Task: estimate the PBEsol+D3 result for RbCN (space group R3m).
Answer: V/N 20 Å³/atom

Q: What does PET-OMat-S (machine-learned potential) give for BaNiS3 (space group P63/mmc)?
A: The V/N is 22 Å³/atom.

Task: estimate the PET-OMAD-S (machine-learned potential) result for Cu2AgIn (space group Pmmn).
Answer: V/N 15 Å³/atom

Task: estimate the GGA-PBEsol result for Sr4CuAuBi2 (space group P4/mmm) (1:1 superlattice).
Answer: V/N 30 Å³/atom

Task: estimate the GGA-PBEsol result for 3R-AgGaO2.
Answer: V/N 12 Å³/atom
As measured, AgGaO2 (Pna21) has a volume of 13.59 Å³/atom (293 K, diffraction).

Q: What does r²SCAN give for BaSrNi2Sn2 (space group Cm) (1 + 1 superlattice)?
A: The V/N is 27 Å³/atom.

Task: estimate the GGA-PBEsol result for Cu2SnBi (space group P-6m2).
Answer: V/N 20 Å³/atom

Task: estimate the GGA-PBEsol result for CsBaSb (space group P4/nmm).
Answer: V/N 50 Å³/atom